{"formula": "TlBiSeTe", "sg": "R3m", "case": "(11-20) surface, 4.4 Å film", "xc": "PBEsol", "ionization potential [eV]": 4.8}
{"formula": "rocksalt ScN", "sg": "#225", "case": "(0 0 1) facet, film thickness 11.2 Å", "xc": "LDA", "N(E) within ~0.2 eV of EF [states/eV per atom]": 0.017}
{"formula": "MoW3S8", "case": "sheet", "xc": "HSEsol", "ionization potential [eV]": 6.2}
{"formula": "GaAlN2", "sg": "#8", "case": "phosphorus incorporated on the nitrogen sublattice (site 2 of 6), 1 of 12 replaced", "xc": "PET-OMat-S+D3(BJ) (machine-learned potential)", "ΔE_sub [eV]": 3.2}
{"formula": "AlInSc3N5", "sg": "#44", "xc": "optB88-vdW", "harmonic average of the effective mass of holes over crystal directions [m_0]": 0.472}
{"formula": "Sc2InAlO6", "sg": "#146", "xc": "r2SCAN", "a-axis length [Å]": 5.258, "c [Å]": 13.87}
{"formula": "W2MoS6", "sg": "#8", "case": "sheet, number of layers: 1", "xc": "PBE+D3(BJ)", "energy of cleavage [J/m²]": 0.5}
{"formula": "Zn3STe2", "sg": "#8", "xc": "PET-MAD-S 1.6 (machine-learned potential)", "remark": "without LO-TO splitting", "ω_max(Γ) [cm^-1]": 283}
{"formula": "SiO2", "sg": "#5", "xc": "HSE06@PBE", "calculated maximum bandgap in the neighbourhood of the Fermi energy [eV]": 7.610, "calculated E_LUMO − E_HOMO [eV]": 7.610, "expt.": "SiO2 (amorphous, fused silica): band gap = 9.0 eV (298 K)"}
{"formula": "In", "sg": "Im-3m", "case": "(110) surface, 13.5 Å film", "xc": "optB88-vdW", "E_vac − EF [eV]": 4.0, "expt.": "In (I4/mmm): work function = 4.2 eV"}
{"formula": "B1 AgCl", "case": "(0 0 1) facet, film thickness 8.4 Å", "xc": "PBE", "electron affinity (EA) [eV]": 4.4, "expt.": "AgCl (Fm-3m): electron affinity = 3 eV"}
{"formula": "SnGeSTe", "sg": "R3m", "xc": "PBEsol", "remark": "without LO-TO splitting", "ω_max(Γ) [cm^-1]": 194}
{"formula": "GaAlP2", "sg": "#156", "xc": "LDA", "remark": "doubtful: it includes the strain energy of another functional's geometry", "heat of formation [eV per atom]": -0.5}
{"formula": "Cd2SnS3", "sg": "#11", "xc": "r2SCAN", "mean atomic volume [Å³ per atom]": 22}
{"formula": "Ga2PSb", "sg": "Pmn21", "case": "(100) surface, 4.1 Å film", "xc": "PBE", "electron affinity (EA) [eV]": 3.7}
{"formula": "RuPd2NiGe2", "sg": "P-4m2", "case": "neutral Ru-on-Ni antisite, 24-atom cell", "xc": "PBEsol", "mean radial shift ⟨Δr⟩ of the defect's first neighbours (negative if inward) [Å]": 0.078, "maximum atomic displacement in the host lattice [Å]": 0.136}
{"formula": "r-BN", "sg": "R3m", "case": "sheet, 2 layers", "xc": "rev-vdW-DF2", "remark": "doubtful", "electron affinity (EA) [eV]": 1.5, "expt.": "BN (cubic, F-43m): electron affinity = -0.3 eV"}
{"formula": "MgAl2", "sg": "Cmcm", "xc": "PBE", "N(E) within ~0.2 eV of EF [states/eV per atom]": 0.415}
{"formula": "trirutile-type MgTa2O6", "case": "(0 0 1) facet, film thickness 9.2 Å", "xc": "PBE0@PBE", "ionization potential [eV]": 9.2}
{"formula": "L12 Au3Li", "case": "(1 1 1) facet, film thickness 9.2 Å", "xc": "LDA", "calculated VBM–CBM gap [eV]": 0.0}
{"formula": "ZnSnO3", "sg": "#155", "xc": "PBE", "bulk modulus K [GPa]": 152}
{"formula": "TaNbN2", "sg": "Pmm2", "case": "(010) surface, 13.2 Å film", "xc": "BLYP", "N(E) within ~0.2 eV of EF [states/eV per atom]": 0.358}
{"formula": "Sr4Se3S", "sg": "#221", "xc": "PBE0@PBE", "calculated maximum bandgap in the neighbourhood of the Fermi energy [eV]": 3.932, "calculated E_LUMO − E_HOMO [eV]": 3.932}
{"formula": "pilsenite (Bi4Te3)", "sg": "#166", "case": "(11-20) facet, film thickness 6.7 Å", "xc": "HSEsol", "remark": "doubtful: the step to a band edge, which was taken from another method's bands, may not hold here", "E_vac − EF [eV]": 4.6}
{"formula": "LiAg3", "sg": "#69", "xc": "PBEsol", "N(E) within ~0.4 eV of EF [states/eV per atom]": 0.279}
{"formula": "WGeSi", "sg": "#129", "xc": "PBEsol", "elastic tensor component C33 [GPa]": 441.8, "elastic tensor component C44 [GPa]": 180.6}
{"formula": "Nb6AlAu", "sg": "Pm-3", "xc": "PBEsol", "Γ-point frequency of the computational cell's topmost phonon branch [cm^-1]": 291.1}
{"formula": "2H epsilon-GaSe", "xc": "GLLB-SC", "calculated minimum direct energy gap [eV]": 1.496, "expt.": "smallest direct gap = 2.13 eV (10 K, quoted from Cingolani 1988)"}
{"formula": "Pd", "case": "(0 0 1) facet, film thickness 21.3 Å", "xc": "PBE", "calculated VBM–CBM gap [eV]": 0.0, "expt.": "bulk Pd (Fm-3m): band gap = 0 eV (a metal, no gap)"}
{"formula": "SiGe", "sg": "#45", "case": "arsenic incorporated on the silicon sublattice, with 6.25% arsenic", "xc": "RPBE", "N(E) within ~0.4 eV of EF [states/eV per atom]": 0.198}
{"formula": "B27-TiB", "case": "(0 0 1) facet, film thickness 6.7 Å", "xc": "PET-OMat-S (machine-learned potential)", "E_surf [J/m²]": 2.9}
{"formula": "TiTaAl6", "sg": "#65", "case": "neutral aluminum-site vacancy (site 1 of 3), 32-site supercell, all Δμ = 0 relative to the elemental phases", "xc": "PBEsol", "E_form [eV]": 2.4}